First-principles data

B2 RuSc (Pm-3m) (at 8 GPa) was studied in MACE-MPA-0 (machine-learned potential), where its average volume per atom equals 16 Å³ per atom. Experiment gives RuSc (Pm-3m) at ambient pressure a volume of 16.43 Å³/atom (diffraction).
Within DFT (LDA), corundum-type gallium sesquioxide is found to have an average volume per atom of 10 Å³ per atom. When Ga2O3 (C2/m) is measured, the volume is 10.44 Å³/atom (273 K, diffraction).
TiSnPb2O6 (Fm-3m) (at 3 GPa) was studied in DFT-r2SCAN, where its average volume per atom equals 13 Å³ per atom.
Within LAK, Au2P3 (C2/m) (+1.6% uniaxial strain along [010]) is found to have an average volume per atom of 20 Å³ per atom. In experiments on unstrained Au2P3 (C2/m), the volume is 18.77 Å³/atom (diffraction).
Cu2GaAlO4 (P-3m1) was studied in DFT-r2SCAN, where its average volume per atom equals 10 Å³ per atom.
Within DFT-r2SCAN, Zn2Cd2S3Te (P3m1) is found to have an average volume per atom of 25 Å³ per atom.
In4P3As (Amm2) was studied in DFT-PBE, where its average volume per atom equals 28 Å³ per atom.
Within MACE-MPA-0+D3(BJ) (machine-learned potential), CuAgCl2 (P3m1) (+3.6% biaxial strain in the (0001) plane) is found to have an average volume per atom of 23 Å³ per atom.
Within DFT (LDA), scandium orthoaluminate (C2/m) is found to have an average volume per atom of 10 Å³ per atom. Experimentally, ScAlO3 (Pnma) has a volume of 9.30 Å³/atom (293 K, diffraction).
Ga8Te3Se3S2 (Cm) (+4.5% uniaxial strain along [010]) was studied in PBE+D3(BJ), where its average volume per atom equals 27 Å³ per atom.
SnSiGe2 (Pmm2) was studied in DFT (LDA), where its average volume per atom equals 20 Å³ per atom.
CoNiSi4 (R-3m) (+0.5% biaxial strain in the (10-10) plane) was studied in GFN1-xTB (tight binding), where its average volume per atom equals 14 Å³ per atom.
NiAs-type SnPt (P63/mmc) was studied in DFT-PBEsol, where its average volume per atom equals 20 Å³ per atom. Measurements on SnPt (P63/mmc) find a volume of 19.81 Å³/atom (diffraction).
Co2W2CS (Pmn21) (+3% uniaxial strain along [010]) was studied in DFT-PBE, where its average volume per atom equals 11 Å³ per atom.
Co3IrSi4 (Pm) was studied in DFT-PBE, where its average volume per atom equals 12 Å³ per atom.
BiCuSeCl2 (Cmcm) was studied in r²SCAN+D3(BJ), where its average volume per atom equals 23 Å³ per atom.